We ran HSE06@PBE on CaNa2OF2 in P4/mmm, tetragonal (under uniaxial strain of +1% in the [001] direction, other dimensions fixed) and found that its theoretical smallest direct gap is 3.781 eV. We ran PBE on AlInGa2O6 in Cm and found that its theoretical smallest direct gap is 1.858 eV. When TiO2 (Pbca) is measured, the band gap is 3.2 eV (brookite). When brookite TiO2 is calculated with PBE, the theoretical smallest direct gap is 2.337 eV. We ran PBE0@PBE on ordered Sn0.125Ge0.875S0.25Se0.75 in Pm, monoclinic (+1.6% equibiaxial strain in (001), other strain components zero) and found that its theoretical smallest direct gap is 1.890 eV. We ran revPBE on SnHfSr2N4 in C2/m, monoclinic and found that its theoretical smallest direct gap is 0.950 eV. We ran PBE0@PBE on ordered Ge0.5Si2.5N4 in I-4, tetragonal and found that its theoretical smallest direct gap is 5.951 eV. We ran HSE06@PBE on a sheet of ZrSSe and found that its theoretical smallest direct gap is 1.569 eV. When hexagonal Li3P (+3% equibiaxial strain in (0001), other strain components zero) is calculated with GW (G₀W₀@PBEsol), the theoretical smallest direct gap is 2.954 eV. Measurements on Li2La2Ti3O10 (I4/mmm) find a band gap of 3.64 eV (powder). When Li2La2Ti3O10 in I4/mmm is calculated with PBEsol+U, the theoretical smallest direct gap is 2.797 eV. When ordered InTe0.5Se0.25S0.25 in P3m1, trigonal is calculated with LDA (remark: doubtful: the gap is so narrow that the bands may be crossed or inverted), the theoretical smallest direct gap is 0.132 eV. We ran PBE+D3(BJ) on ZnK6Se4 in P6_3mc, hexagonal and found that its theoretical smallest direct gap is 1.731 eV. We ran mBJ on ordered CdTe0.5Se0.5 in P-4m2, tetragonal (biaxial ε_∥ = -1.5%, (001) plane) and found that its theoretical smallest direct gap is 1.554 eV. As measured, Ga0.75Al0.25As (alloy, F-43m) has a band gap of 1.81 eV (film, 300 K, direct, reflectivity). We ran HSE06+D3(BJ)-ATM on luzonite-type Ga0.75Al0.25As (biaxial ε_∥ = -1.2%, (001) plane) and found that its theoretical smallest direct gap is 1.696 eV. We ran MS2 on SnKP in P6_3mc, hexagonal and found that its theoretical smallest direct gap is 1.423 eV. When AlGa2P3 in P3m1, trigonal (-2% [0001] uniaxial strain) is calculated with PBE0@PBE, the theoretical smallest direct gap is 3.205 eV. We ran PBEsol on HfGe3O8 in Immm, orthorhombic and found that its theoretical smallest direct gap is 1.592 eV. Measurements on unstrained InS (orthorhombic, Pnnm) find a smallest direct gap of 2.58 eV (single crystal, 10 K, optical absorption). We ran LDA on InS in P-6m2, hexagonal (+3% equibiaxial strain in (0001), other strain components zero) and found that its theoretical smallest direct gap is 0.161 eV. When PbCa3F8 in Cmmm, orthorhombic is calculated with GLLB-SC, the theoretical smallest direct gap is 8.163 eV. We ran PBE on CsY2CAs in P4mm (-1% biaxial strain in the (001) plane) and found that its theoretical smallest direct gap is 0.400 eV. When a free-standing 2D crystal of ZrHf2S3Se3 is calculated with HSE06@PBE, the theoretical smallest direct gap is 1.680 eV. We ran HSE06@PBE on ordered Cd0.25Zn0.75S0.75Se0.25 in R3m, rhombohedral (-1% [0001] uniaxial strain) and found that its theoretical smallest direct gap is 2.539 eV. Experimentally, unstrained MgO (magnesia, Fm-3m) has a band gap of 7.8 eV. When B4 MgO (shear strain of +4.5% between the [11-20] and [1-100] directions) is calculated with mBJ, the theoretical smallest direct gap is 5.698 eV. When ordered Si0.75Ge0.25O2 in Pmmm, orthorhombic (+1.5% [100] uniaxial strain) is calculated with WC, the theoretical smallest direct gap is 3.829 eV. When MoCrO6 in Amm2 (+1.2% biaxial strain in the (001) plane) is calculated with r²SCAN, the theoretical smallest direct gap is 2.197 eV. We ran HSE06@PBE on ordered Ba0.5Ca0.5WO4 in I-4, tetragonal (-1.5% equibiaxial strain in (001), other strain components zero) and found that its theoretical smallest direct gap is 6.141 eV. In the lab, Sb2S1.5Se1.5 (alloy, Pnma) shows a band gap of 1.33 eV (nanostructure, optical absorption). When ordered Sb2S1.5Se1.5 in P2_1/m, monoclinic (biaxial ε_∥ = -1%, (001) plane) is calculated with LDA, the theoretical smallest direct gap is 0.872 eV. We ran PBE on TaAlO4 in P2/c, monoclinic and found that its theoretical smallest direct gap is 3.841 eV. When GeSi3 in P-4m2 is calculated with HSE06, the theoretical smallest direct gap is 1.304 eV. We ran LDA (VWN) on TiLa2MgO6 in R-3, rhombohedral and found that its theoretical smallest direct gap is 3.210 eV. Measurements on Sn3N4 (γ, spinel, Fd-3m) find a band gap of 1.6 eV (direct, approximate). When beta-Sn3N4 in P63/m (started as P63/m) is calculated with HSEsol, the theoretical smallest direct gap is 1.296 eV. When InSbSe2Te in R3m is calculated with revPBE, the theoretical smallest direct gap is 0.268 eV. We ran HSE06@PBE on Au8O3S in P-42m, tetragonal (biaxial ε_∥ = -1.6%, (001) plane) and found that its theoretical smallest direct gap is 1.375 eV.